We ran LDA (VWN) on BN (space group P-6m2) and found that its electron effective mass is 0.81 m_0.
In experiments on unstrained PbSe (Fm-3m), the volume is 28.71 Å³/atom (diffraction). We ran WC on rock-salt PbSe (space group #225) (+4.5% uniaxial deformation along [001]) and found that its mean atomic volume is 30.0 Å3/atom.
Measurements on AuY (Pm-3m) find a volume of 22.54 Å³/atom (diffraction). We ran PBEsol on B2 AuY and found that its mean atomic volume is 22.4 Å3/atom.
In the lab, CdS (P63mc) shows a band gap of 2.5 eV (298 K). We ran PBE on wurtzite CdS and found that its theoretical energy band gap is 1.21 eV.
Experimentally, CdF2 (Fm-3m) at ambient pressure has a highest zone-centre phonon of 315 cm⁻¹ (300 K, Raman scattering). When fluorite CdF2 (space group #225) (pressurized to 5 GPa) is calculated with PET-OMAD-S (machine-learned potential) (remark: without LO-TO splitting), the highest Γ-point phonon frequency is 325 cm^-1.
We ran PBEsol on VCd3 (space group #139) and found that its mean atomic volume is 19.1 Å3/atom.
We ran r2SCAN on NbW3 (space group #221) (keeping the NbIr3 lattice) and found that its DOS within ~0.2 eV of E_F is 1.196 states/eV per atom and its Fermi-surface average of v_F is 4.118 10⁵ m/s.
We ran PBEsol on ScAlAs2 (space group #115) (remark: doubtful) and found that its direction-averaged optical dielectric constant is 9.810, its κ_l,avg (300 K) is 5.009 W/m-K, its lattice thermal conductivity κ_⊥ (normal to c) at 300 K is 6.392 W/m-K, its c-axis phonon thermal conductivity κ_ph at T = 300 K is 2.241 W/m-K, its directionally averaged lattice thermal conductivity at 300 K without isotope scattering is 5.009 W/m-K and its isotropically averaged refractive index n(λ → ∞) is 3.132.
We ran r2SCAN on ZrTaCu2 (space group #187) and found that its mean atomic volume is 16.2 Å3/atom.
When TiAlN2 (space group #115) is calculated with MACE-MPA-0 (machine-learned potential), the mean atomic volume is 11.3 Å3/atom.
We ran PBEsol on TaTiCo6 (space group #187) (remark: doubtful) and found that its DOS within ~0.2 eV of E_F is 1.148 states/eV per atom.
We ran LDA on zinc-blende BP (space group #216) (+1% strain along the [111] axis, no transverse cell relaxation) and found that its total energy per atom referenced to zero strain is 1.511 meV atom⁻¹ and its uniaxial stress (tension positive) is 4.243 GPa.
We ran HSE06 on NaNCO (space group #160) and found that its theoretical energy band gap is 5.99 eV.
When CsCl-type ZrRu (pressurized to 4 GPa) is calculated with PBE, the theoretical energy band gap is 0.00 eV.
We ran LDA on ordered AlP0.5As0.5 (space group #160) and found that its theoretical energy band gap is 1.17 eV.
In experiments on unstrained BAs (cubic (zinc blende), F-43m), the band gap is 1.82 eV (single crystal, 300 K, UV-visible absorption). We ran GW (G0W0@PBE) on cubic BAs (space group F-43m) (+1.5% biaxial strain in the (001) plane) and found that its theoretical energy band gap is 1.45 eV.
In the lab, unstrained Ti2CGe (211 MAX phase, P63/mmc) shows a resistivity of 30 μΩ cm (300 K). We ran PBEsol on Ti2CGe MAX phase (-0.75% uniaxial deformation along [0001]) and found that its ab-plane electron-phonon resistivity at 300 K is 14.94 μΩ cm, its e-ph resistivity at 300 K (I ∥ c) is 19.09 μΩ cm, its EPC constant λ is 0.326 and its electron mean free path λ (300 K) is 8.706 nm.
We ran r2SCAN on W4Nb (space group #166) and found that its mean atomic volume is 16.2 Å3/atom.
When MgGeN2 (space group #166) is calculated with PBEsol, the E_f is -0.51 eV atom⁻¹.
We ran PET-OMAD-S (machine-learned potential) on Li2AgGe (space group #216) and found that its G_H is 28.53 GPa, its modulus of elasticity (Hill average) is 73.57 GPa, its elastic tensor component C11 is 70.60 GPa, its elastic tensor component C12 is 51.90 GPa, its elastic tensor component C44 is 57.56 GPa and its ν (Hill average) is 0.289.
We ran PBEsol on ordered Sc0.5Al0.5N (space group #166) (ε_biax = -0.8% in the (0001) plane) and found that its electron effective mass is 0.35 m_0.
Experiment gives CuAl2 (I4/mcm) a bulk modulus of 117 GPa (powder, equation of state fit). We ran PET-OMAD-S (machine-learned potential) on fluorite-type CuAl2 (space group #225) and found that its bulk elastic modulus is 99 GPa.
Experimentally, ZrMo2 (Fd-3m) at ambient pressure has a volume of 18.20 Å³/atom (diffraction). When C15 ZrMo2 (space group Fd-3m) (at 2.5 GPa) is calculated with PET-OMAD-S (machine-learned potential), the mean atomic volume is 17.5 Å3/atom.
When ordered ZnS0.5Te0.5 (space group #115) (ε_biax = +1.2% in the (001) plane) is calculated with HSE06@PBE, the theoretical E_g (direct) is 1.848 eV.